crystal  space group  case  expt.  functional  remark  result
tetragonal RbNa2CuO2  I4/mmm, #139  -  -  DFT-PBEsol  -  elastic stiffness c33 49.93 GPa; elastic stiffness c44 1.24 GPa; νH 0.407
monoclinic ZnCdAl2As2O2  P21, #4  -  -  DFT-PBEsol  -  isotropic aggregate VP 4.819 km s⁻¹; vt (polycrystal) 2.306 km s⁻¹; θD^el 298.0 K
tetragonal SrNiSnGe2  I4mm, #107  -  -  PBEsol+DMFT  -  calculated band gap 0.00 eV
Al  -  -  volume = 16.41 Å³/atom (diffraction)  r2SCAN+rVV10  -  volume per atom 15.9 Å³ per atom
ZrTiNbN3  I4mm  -  -  DFT (r2SCAN)  -  lattice constant a 3.132 Å; lattice parameter c 13.30 Å; D_calc 6.978 g cm⁻³; ⟨dNN⟩ 2.139 Å; average distance from Zr to its 6 nearest neighbors 2.218 Å
tetragonal Ta2MoSi  P42/mmc, #131  -  -  hybrid DFT (HSE06)  doubtful: it includes the strain energy of another functional's geometry  formation enthalpy -0.39 eV atom⁻¹
rhombohedral Cd6PbTe7  R3m, #160  -  -  DFT (r2SCAN)  -  electron effective mass m* 0.16 m0
rhombohedral RbFeF6  R-3m, #166  constrained to the RbRuF6 lattice  -  hybrid DFT (HSE06)  -  ⟨dNN⟩ 1.917 Å; average distance from the Fe site to its 6 nearest neighbors 1.744 Å
gamma-Si3N4  -  +4.5% uniaxial strain parallel to [111]  unstrained Si3N4 (amorphous): refractive index = 2 (at 1060 nm, 298 K)  HSE06+BSE  -  n(589 nm) with excitonic effects 2.302
NbMoSi4  C2/m  -  -  r2SCAN+D3(BJ)  -  near-Fermi-level density of states (DOS, window half-width ≈ 0.2 eV) 0.262 states/eV per atom
orthorhombic Ti3W  Immm, #71  -  -  TM  -  near-Fermi-level density of states (DOS, window half-width ≈ 0.2 eV) 1.444 states/eV per atom; average vF 2.573 10⁵ m/s
AlB2-type TaB2  -  -  -  DFT-PBEsol  without LO-TO splitting  highest optical phonon frequency at Γ 818 1/cm
rhombohedral Zn3Al  R-3m, #166  -  -  MACE-MPA-0 (machine-learned potential)  without LO-TO splitting  highest optical phonon frequency at Γ 228 1/cm
CrSi2-type TaGe2  -  -  -  WC  -  near-Fermi-level density of states (DOS, window half-width ≈ 0.2 eV) 0.382 states/eV per atom
LaMo2Si2C  P4/mmm  -  -  OFR2  -  near-Fermi-level density of states (DOS, window half-width ≈ 0.2 eV) 0.480 states/eV per atom
cubic ZrPt4Sn  F-43m, #216  -  -  MACE-MPA-0 (machine-learned potential)  without LO-TO splitting  highest optical phonon frequency at Γ 243 1/cm
monoclinic CdSbI  P21/m, #11  -  -  SCAN+rVV10  doubtful: the gap is so narrow that the bands may be inverted  electron effective mass m* 0.14 m0
monoclinic CuBSe2  C2/m, #12  -  -  DFT (r2SCAN)  -  average distance from Cu to its 4 nearest neighbors 2.457 Å
MgZn4S3Se2  R3m  -  -  DFT (r2SCAN)  without LO-TO splitting  highest optical phonon frequency at Γ 386 1/cm
tetragonal GaAl2N3  I-4m2, #119  -1% equibiaxial strain in (001)  -  DFT-PBEsol  -  electron effective mass m* 0.38 m0
trigonal ZnSe  P3m1, #156  constrained to the ZnS lattice  unstrained ZnSe (F-43m): band gap = 2.67 eV (300 K, direct)  DD-RSH-CAM  -  calculated direct gap Eg,dir 3.815 eV
orthorhombic HfYB4  Pmmm, #47  -  -  DFT-PBEsol  -  near-Fermi-level density of states (DOS, window half-width ≈ 0.2 eV) 0.203 states/eV per atom; isotropic shear modulus μ (Hill approximation) 203.0 GPa; polycrystalline Young's modulus (Hill) 462.1 GPa; intraband plasma frequency ωp (isotropic average) 4.933 eV; directionally averaged resistivity–mean free path product 14.53 10⁻¹⁶ Ω m²; νH 0.138
orthorhombic FeB  Cmcm, #63  +1.2% equibiaxial strain in (001)  unstrained FeB (Pnma): volume = 8.23 Å³/atom (300 K, diffraction)  DFT-PBEsol  -  volume per atom 7.8 Å³ per atom
rhombohedral LuInSe2  R3m, #160  -1% equibiaxial strain in (0001)  -  HISS  -  lowest Γ-point phonon frequency excluding acoustic modes (imaginary reported as negative) 38.75 1/cm